Calculated properties

Calculations on SnO (Pmn2$_{1}$, #31) (+2% biaxial strain parallel to (001), zero out-of-plane strain) with DD-r2SCANH yield a calculated band gap of 2.7 eV. As measured, unstrained SnO (P4/nmm) has a band gap of 0.7 eV.

With DFT-HSE06, we obtain for WS (I4$_{1}$md, #109) a volume of 14 Å³ per atom.

With v2-sregTM, we obtain for TaLaSr$_{2}$O$_{6}$ (C2/m, #12) a hole mass (harmonic mean over directions) of 3.249 m_e.

With DFT-r2SCAN, we obtain for ordered Mg$_{0.2}$Cd$_{0.8}$O (I-4, #82) (-1.5% strain applied along the [001] axis) a volume of 15 Å³ per atom.

Calculations on Zn$_{5}$S$_{3}$SeTe (Imm2, #44) with EV93 yield a calculated smallest direct gap of 1.783 eV.

Calculations on NdCsO$_{2}$ (R-3m, #166) (8 GPa) with PBE0-1/3 (remark: doubtful) yield a calculated band gap of 2.8 eV.

Calculations on PtNi (R-3m, #166) (ε$_{biax}$ = +2.25% in the (10-10) plane) with DFT-HSE06 yield a magnetic moment of 0.6 μB per atom. Measurements on unstrained Ni0.5Pt0.5 (alloy, Fm-3m) find a saturation moment per atom of 0.22 μB (average moment per atom).

With DFT-PBEsol, we obtain for CdRh$_{5}$ (P4/mmm, #123) a volume of 14 Å³ per atom.

With DFT-HSE06, we obtain for GaAlN2 (R3m) (at 2 GPa) a volume of 11 Å³ per atom.

Calculations on RbSc2Cl7 (Cmmm) (+1.5% biaxial strain in the (001) plane) with DFT-r2SCAN yield a static dielectric constant of 17.

With AM05, we obtain for Si$_{6}$Ge$_{5}$C (P31m, #157) a calculated band gap of 0.2 eV.

Calculations on SnPtScLi (F-43m, #216) with DFT-r2SCAN yield a volume of 17 Å³ per atom.

Calculations on SnCa$_{2}$Te$_{3}$ (Immm, #71) (+2% strain applied along the [010] axis) with DFT-PBEsol yield a volume of 32 Å³ per atom.

Calculations on PdTi$_{5}$ (Cmmm, #65) (+3% strain applied along the [100] axis) with DFT (LDA) yield a density of states within about 0.2 eV of the Fermi level of 1.540 states/eV per atom, an energy relative to the unstrained cell of 3.052 meV/atom and a uniaxial stress, positive in tension of 1.884 GPa.

With HSE06+BSE, we obtain for Ag$_{2}$NaKC$_{4}$N$_{4}$ (P2/m, #10) a binding energy of the lowest direct exciton of 1.415 eV, an energy of the lowest bright exciton of 2.931 eV and a refractive index at 589 nm with excitons of 1.934.

With BEEF-vdW, we obtain for GaHgAsS (R3m, #160) a volume of 26 Å³ per atom.

Calculations on cubic BaF$_{2}$ (Fm-3m, #225) with DFT-r2SCAN yield a volume of 20 Å³ per atom. Experiment gives BaF2 (Fm-3m) a volume of 19.86 Å³/atom (diffraction).

Calculations on Ca$_{5}$SrSe$_{6}$ (C2/m, #12) with optB88-vdW (remark: doubtful: it includes the strain energy of another functional's geometry) yield a formation energy of -2.2 eV per atom.

Calculations on PdMoTi (P4/nmm, #129) with PET-OMAD-S (machine-learned potential) yield a volume of 15 Å³ per atom.

Calculations on La$_{2}$TeSeH$_{2}$ (P-6m2, #187) with r2SCAN+rVV10 yield a calculated band gap of 2.1 eV.

With HISS, we obtain for MoWO6 (Pma2) (remark: doubtful) a hole mass (harmonic mean over directions) of 1.337 m_e.

Calculations on Pt$_{6}$ScY$_{2}$Ca$_{3}$ (C2, #5) with DFT-r2SCAN yield a mean distance from Y to its 7 nearest neighbours of 2.983 Å and a mean distance from Sc to its 7 nearest neighbours of 2.907 Å.

With DFT-r2SCAN, we obtain for ZnY$_{3}$Mg$_{3}$Si$_{2}$ (P-62m, #189) a formation energy of -0.6 eV per atom.

With DFT-PBEsol, we obtain for MoAs$_{2}$ (C2/m, #12) (+1.6% biaxial strain parallel to (001), zero out-of-plane strain) (remark: without LO-TO splitting) a highest zone-center phonon of 288 cm⁻¹.

With DFT-PBEsol, we obtain for NbIr (P4/mmm) a volume of 16 Å³ per atom. Experiment gives it a volume of 15.68 Å³/atom (diffraction).

Calculations on PbMn$_{2}$BaGe (Cmcm, #63) with DFT-PBEsol (remark: not the ground state) yield a magnetic moment of 1.3 μB per atom.

With DFT-PBEsol, we obtain for Al3InS2Se4 (P1) an electron effective mass of 0.22 electron masses.

Calculations on Zn$_{3}$CaS$_{2}$Se$_{2}$ (R3m, #160) with DFT (LDA) yield a volume of 22 Å³ per atom.

With MS0, we obtain for Cu$_{2}$MgPd$_{3}$ (P-3m1, #164) a density of states within about 0.2 eV of the Fermi level of 0.407 states/eV per atom.

Calculations on CdGe$_{2}$ (R-3m, #166) with r2SCAN+SOC yield a volume of 22 Å³ per atom.

With DFT-HSE06, we obtain for Cd$_{5}$Mg$_{2}$STe$_{6}$ (R3m, #160) (remark: without LO-TO splitting) a highest zone-center phonon of 361 cm⁻¹.

Calculations on TaGa$_{2}$AsO$_{8}$ (Cmmm, #65) (-3.6% biaxial strain parallel to (010), zero out-of-plane strain) with EV93 yield a mean electronic relative permittivity of 4.378 and a long-wavelength refractive index (mean over directions) of 2.092.